With DFT (PBE), we obtain for Zr3O (space group R32) (applied [0001]–[1-100] shear of +1.5%) a computed energy band gap of 0.00 eV.

With LAK, we obtain for a 2D sheet of InSbSeTe2 (remark: doubtful) a CBM depth below vacuum of 4.75 eV.

Calculations on Ga3LuO6 (space group Cm) with DFT (PBE) yield a formation enthalpy of -2.17 eV per atom.

With r2SCAN meta-GGA, we obtain for Nb3VO8 (space group Cmmm) (uniaxial [010] strain of -3%) (remark: not the ground state) a d_max from O to its first coordination shell of 2.083 angstrom and a mean lateral strain ε_lat of 0.645 %.

Calculations on TiCoBi (space group F-43m) with WC yield a wavenumber of the lowest-lying optical phonon at the Brillouin zone centre (negative if imaginary) of 208.7 cm^-1.

With non-SCC DFTB (tight binding), we obtain for β-Si3N4 (space group P63/m) (+2.4% biaxial strain in the (0001) plane) a strain-induced change in total energy of 22.25 meV per atom and an average in-plane normal stress (+ tensile, − compressive) of 13.64 GPa.

Calculations on Bi2TiAlO6 (space group R3) with MACE-MPA-0 (machine-learned potential) yield a bulk modulus B0 of 114 GPa.

With DFT (PBEsol), we obtain for Na2Mn2AsSb (space group P4mm) (uniaxial [110] strain of +2.4%) a lattice parameter a of 4.205 angstrom, a length of lattice vector c of 7.192 angstrom, a mass density of 4.604 g/cm3, an average nearest-neighbor distance ⟨dNN⟩ of 2.735 angstrom, a min. Na–1NN distance of 3.098 angstrom and a d_max from Na to its first coordination shell of 3.689 angstrom.

Calculations on AuNi2Sn (space group P-6m2) with SevenNet-l3i5 (machine-learned potential) yield a wavenumber of the lowest-lying optical phonon at the Brillouin zone centre (negative if imaginary) of 89.94 cm^-1.

With DFT (PBEsol), we obtain for FeB-type titanium monosilicide (biaxially strained by +1.6% in the (010) plane, cell otherwise fixed) an average nearest-neighbor distance ⟨dNN⟩ of 2.493 angstrom, a min. Si–1NN distance of 2.407 angstrom and a d_max from Si to its first coordination shell of 2.785 angstrom.

With rSCAN, we obtain for MgCdCuO3 (space group Cmcm) (remark: doubtful: it includes the strain energy of another functional's geometry) a formation enthalpy of -1.55 eV per atom.

Calculations on YSc2P3 (space group P4/mmm) with PET-MAD-S 1.6 (machine-learned potential) yield an average volume per atom of 20.3 Å^3/atom.

Calculations on BaPbTiSnO6 (space group P4_2/mmc) with RPBE (remark: doubtful) yield a directionally averaged hole effective mass (harmonic mean) of 1.624 m_e.

Calculations on orthorhombic tridymite (silica) (space group C222_1) with DFT (PBEsol) yield an average volume per atom of 15.4 Å^3/atom. When SiO2 (C2221) is measured, the volume is 15.08 Å³/atom (diffraction).

Calculations on Nb6AlSiC4 (space group P-6m2) with DFT (PBEsol) yield a c33 of 358.1 GPa and a c44 of 171.7 GPa.

With DFT (PBE), we obtain for GeSi8C (space group Imm2) an average volume per atom of 18.4 Å^3/atom.

Calculations on AuIn2 (space group C2/m) with DFT (PBEsol) (remark: doubtful) yield an avg. Fermi velocity vF of 12.52 10⁵ m/s.

With DFT (PBE), we obtain for a 2D sheet of Pb3GeSSe2Te (uniaxial ε = -0.75% along the shortest lattice translation) a strain-induced change in total energy of 0.286 meV per atom and a uniaxial membrane stress (negative in compression) of -0.239 N/m.

With DFT (PBE), we obtain for TiRu (space group Pm-3m) (on the lattice of TiCo) an average nearest-neighbor distance ⟨dNN⟩ of 2.582 angstrom and an average nearest-neighbor distance at the 8-coordinate Ru site of 2.582 angstrom.

Calculations on calcium fluoride (CaF2) (space group Fm-3m) with DFT (PBE) (remark: without LO-TO splitting) yield an ω_max(Γ) of 306 cm^-1. Experimentally, it has a highest zone-centre phonon of 320 cm⁻¹ (fluorite, Raman spectroscopy).

With DFT (PBE), we obtain for CdHfNSb (space group P3m1) (remark: doubtful; without LO-TO splitting) an ω_max(Γ) of 712 cm^-1.

With r2SCAN+SOC, we obtain for a sheet of SnSc2Te4 (remark: doubtful: it includes the strain energy of another functional's geometry) a formation enthalpy of -1.03 eV per atom.

Calculations on Hf2ZrS2Se4 (space group Cm) with PBE+D3(BJ) yield a formation enthalpy of -1.45 eV per atom.

Calculations on Ca3Gd2Co17Ge8 (space group Amm2) with PBE+U yield a lattice parameter a of 4.011 angstrom, a cell length b of 25.42 angstrom and a length of lattice vector c of 8.950 angstrom.